1. BaFe2TiO6 (barium iron titanium oxide) (R3): HSEsol theoretical lowest direct bandgap 3.086 eV, highest spin magnetic moment among all atomic sites 4.111 μB
2. Cd2PI (P3m1), -2.4% biaxial strain in the (0001) plane: LDA strain-induced change in total energy 12.08 meV per atom, ⟨σ∥⟩ (tension positive) -2.789 GPa
3. ordered In0.75Ga0.25As (R3m): HSE06+D3(BJ)-ATM theoretical bandgap energy 0.3 eV [expt.: In0.75Ga0.25As (alloy, F-43m): band gap = 0.57 eV (12 K, band-to-band photoluminescence peak)]
4. HfSiC2 (P6_3mc), +0.8% biaxial strain in the (0001) plane: HSE06@PBE theoretical lowest direct bandgap 1.931 eV
5. NiAl (P4/mmm), on the lattice of TiAl: EAM (force field) single-crystal elastic constant C44 5.97 GPa, ν (Hill average) 0.410, longitudinal sound velocity vl (polycrystalline) 3.707 km s⁻¹, isotropic aggregate VS 1.451 km s⁻¹, θD from elastic constants 188.9 K [expt.: unstrained NiAl (Pm-3m): Poisson's ratio = 0.313 (polycrystal, 295 K)]
6. Ge2VPS5 (P3m1): rVV10 formation energy -0.4 eV/atom
7. Mo3ReS8 (P-6m2), +3% biaxial strain in the (0001) plane: r²SCAN (remark: doubtful) mean density of states in a window of roughly ±0.4 eV centred on EF 0.207 states/eV per atom, spin polarization near the Fermi level 37.14 %
8. Mn3Fe3Ge2 (manganese iron germanide) (P-6m2): GGA-PBEsol mean atomic volume 11 Å³ per atom
9. Ba3CdF8 (barium cadmium fluoride) (Pm-3m): GGA-PBE min. optical phonon freq. at Γ (imag. as negative) -102.9 cm^-1, average electronic part of the relative permittivity 2.463, polarization-averaged long-wavelength refractive index 1.569, birefringence (ne − no) 0.000
10. Ga2TeSe (P-6m2): PBE+D3(BJ) theoretical bandgap energy 0.2 eV [expt.: GaTe0.5Se0.5 (alloy, monoclinic, C2/m): band gap = 1.8 eV (nanostructure, photoluminescence)]
11. GeSe (germanium monoselenide), 2D sheet: r²SCAN (remark: doubtful) ionization potential (IP) 6.3 eV
12. intermetallic Ir3RhAl4 (Im-3m): PET-OMat-S (machine-learned potential) min. optical phonon freq. at Γ (imag. as negative) 122.2 cm^-1
13. WSeTe, 2D sheet: LDA min. optical phonon freq. at Γ (imag. as negative) 137.0 cm^-1
14. FeCoO2 (iron cobalt oxide) (P2/m), -2.25% biaxial strain in the (100) plane: GGA-PBEsol unit cell dimension a 3.192 Å, cell length b 2.726 Å, c 4.087 Å, density ρ 6.923 g/cm3, mean nearest-neighbour (NN) spacing 2.044 Å, minimum first-shell coordination distance d_min of Co 2.044 Å
15. cubic perovskite BTO: LDA bulk modulus B0 194 GPa [expt.: bulk modulus = 200 GPa (cubic perovskite)]
16. α-beryllium chloride: PBE+D3(BJ) density ρ 2.002 g/cm3, mean nearest-neighbour (NN) spacing 2.026 Å, c 5.188 Å, average distance from the Cl site to its 2 nearest neighbors 2.026 Å [expt.: density = 1.9 g/cm³ (orthorhombic), a = 5.285, b = 9.807, c = 5.227 Å (diffraction, on the paper's own axes)]
17. VSSe (P-6m2), +2% biaxial strain in the (0001) plane, other dimensions held: PBE+D3(BJ) magnetization M 0.3 μB per atom
18. CaPbNb2O6 (P4mm): GGA-PBEsol formation energy -2.5 eV/atom
19. ordered Ge0.5Sn0.5O (P4mm): vdW-DF2 formation energy -1.4 eV/atom
20. rock-salt CdS (Fm-3m): PET-OMAD-S (machine-learned potential) (remark: without LO-TO splitting) highest phonon wavenumber at q = 0 (without LO–TO splitting) 146 cm^-1 [expt.: CdS (F-43m): highest zone-centre phonon = 246 cm⁻¹ (film, 4.1 nm, 100 K, in situ resonant Raman)]
21. intermetallic Mo2CoAl (F-43m): GGA-PBE density ρ 8.181 g/cm3, mean nearest-neighbour (NN) spacing 2.636 Å, unit cell dimension a 6.087 Å, average distance from the Mo site to its 8 nearest neighbors 2.636 Å
22. tetragonal germania: HSE theoretical bandgap energy 3.9 eV [expt.: band gap = 4.68 eV (rutile, 10 K, optical absorption)]
23. cubic potassium cadmium fluoride: GW (G₀W₀@PBE) theoretical bandgap energy 6.0 eV
24. ordered In1.5Al0.5O3 (R3), +3.6% shear strain between [1-100] and [0001]: GGA-PBE (remark: doubtful) hole effective mass (harmonic mean over directions) 2.631 m0